DFT results

At the HSE06@PBE level, the zinc-blende CdS(110) surface (F-43m, #216) (8.2 Å film) shows a calculated smallest direct gap of 2.538 eV. When bulk CdS (sphalerite, F-43m) is measured, the band gap is 2.42 eV (298 K).

At the BLYP level, the zircon-type VLuO4(110) surface (I41/amd, #141) (7.5 Å film) shows a calculated smallest direct gap of 2.659 eV. As measured, bulk VLuO4 (I41/amd) has a band gap of 3.79 eV (normal-incidence reflectance maximum).

At the PBEsol level, the epsilon-HfH2(100) surface (6.9 Å film) shows a surface formation energy of 2.1 J/m2.

According to PBEsol+D3, the Ca2NH(11-20) surface (P-3m1, #164) (5.3 Å film) (remark: doubtful: it includes the strain energy of another functional's geometry) has a surface formation energy of 1.3 J/m2.